Measurements on unstrained PuB2C (R-3m) find a band gap of 0 eV (a metal, no gap). When PuB₂C (R-3m, No. 166) ((10-10) plane strained biaxially by +4.5%) is calculated with PBEsol, the calculated Eg is 0.00 eV.
We ran TM on SrSi4O9 (P-6c2) and found that its heat of formation is -2.95 eV per atom.
When C₆Cl₆ (P2₁/c, No. 14) (ε_biax = +1% in the (100) plane, all other strains zero) is calculated with DD-PBE0, the calculated lowest direct band-gap energy E_dir is 6.178 eV.
We ran OFR2 on OsMn₂Si (F-43m, No. 216) and found that its average volume per atom is 11.9 A^3/atom.
Experiment gives Sn (I41/amd) a volume of 27.06 Å³/atom (298 K, diffraction). When bcc Sn is calculated with r2SCAN, the average volume per atom is 26.9 A^3/atom.
When Cu₃K₂RbP₂ (R-3m, No. 166) is calculated with PBEsol, the elastic stiffness coefficient c13 is 21.86 GPa, the elastic stiffness coefficient c33 is 54.72 GPa, the elastic stiffness coefficient c44 is 19.28 GPa, the Poisson's ratio (Voigt–Reuss–Hill average) is 0.280, the aggregate compressional wave velocity VP is 3.650 km s⁻¹ and the speed of sound (shear waves, polycrystal) is 2.019 km s⁻¹.
We ran HSE06 on AlHgCoRh (F-43m, No. 216) and found that its N(E) within ~0.2 eV of EF is 0.330 states/eV per atom, its spin polarisation in the vicinity of the Fermi level is -2.19 % and its maximum atom-resolved spin moment is 1.804 μB.
We ran PBEsol on CuSc₅Se₆S₂ (R3m, No. 160) (ε_biax = +1% in the (0001) plane, all other strains zero) and found that its calculated Eg is 0.83 eV.
We ran HSE06 on ordered GaP₀.₄As₀.₄Sb₀.₂ (C2, No. 5) and found that its calculated lowest direct band-gap energy E_dir is 1.685 eV.
We ran HSE06 on GaAu₂Sb₂ (Cmc2₁, No. 36) and found that its average volume per atom is 24.0 A^3/atom.
We ran r2SCAN0 on AlGa₅As₄Sb₂ (P3m1, No. 156) ((0001) plane strained biaxially by +2.4%) and found that its calculated Eg is 0.95 eV.
We ran MACE-MPA-0 (machine-learned potential) on PbGe₉ (I-4m2, No. 119) and found that its B0 is 61 GPa.
When unstrained Pt3V (I4/mmm) is measured, the saturation moment per atom is 0.025 μB (4.2 K, high-field magnetization to 150 kOe). When TiAl3-type Pt₃V (under uniaxial strain of -2% in the [001] direction) is calculated with PBEsol, the magnetization M is 0.08 μB per atom.
We ran PBEsol+DMFT on Al₃Cr (I4/mmm, No. 139) (under uniaxial strain of +2% in the [001] direction) (remark: not the ground state) and found that its long-time d-shell moment in the paramagnet (maximum over sites) is 2.044 μB and its largest instantaneous d-shell moment m_inst is 2.696 μB.
When NiY₂Ge₃ (P6/mmm, No. 191) is calculated with PET-OMat-S (machine-learned potential) (remark: without LO-TO splitting), the highest Γ-point phonon frequency is 300 cm^-1.
When MnMg₇O₈ (P4/mmm, No. 123) is calculated with PBEsol, the reflectance at 589 nm is 9.480 %, the index of refraction n for 589 nm light is 1.890, the optical constant k at λ = 589 nm is 0.002, the index of refraction n for 193 nm light is 2.005 and the optical constant k at λ = 193 nm is 0.491.
We ran r2SCAN on PbCaSeS (P4mm, No. 99) (remark: without LO-TO splitting) and found that its highest Γ-point phonon frequency is 235 cm^-1.
As measured, PtFe3 (Cu3Au type, Pm-3m) has an ordered moment of 2.7 μB (for Fe, 4.2 K, atomically ordered). When PtFe₃ (P2/m, No. 10) is calculated with MVS, the N(E) within ~0.2 eV of EF is 0.612 states/eV per atom, the ⟨vF⟩ is 4.324 10⁵ m/s, the spin polarisation in the vicinity of the Fermi level is -57.49 % and the maximum atom-resolved spin moment is 2.996 μB.
When PbRbTe₂ (I4/mcm, No. 140) is calculated with PET-OMat-S (machine-learned potential), the average volume per atom is 39.5 A^3/atom.
When ordered Mg₀.₅Cd₀.₂₅Zn₀.₂₅O (Pm, No. 6) is calculated with MACE-MPA-0+D3(BJ) (machine-learned potential) (remark: without LO-TO splitting), the highest Γ-point phonon frequency is 572 cm^-1.
We ran r2SCAN on ordered V₃Te₀.₅Se₀.₅ (R-3, No. 148) and found that its N(E) within ~0.4 eV of EF is 0.601 states/eV per atom.
When B2 W₀.₅Mo₀.₅ (ε_biax = +2% in the (001) plane, all other strains zero) is calculated with optB88-vdW, the N(E) within ~0.2 eV of EF is 0.533 states/eV per atom, the ⟨vF⟩ is 6.026 10⁵ m/s, the strain energy per atom is 25.12 meV per atom and the avg. in-plane stress (+ = tension) is 12.13 GPa.
We ran MACE-MPA-0 (machine-learned potential) on YLuAl2O6 (P-3m1) and found that its average volume per atom is 11.7 A^3/atom.
We ran N12 on Zr3TiO (Pm-3m) and found that its average volume per atom is 17.4 A^3/atom.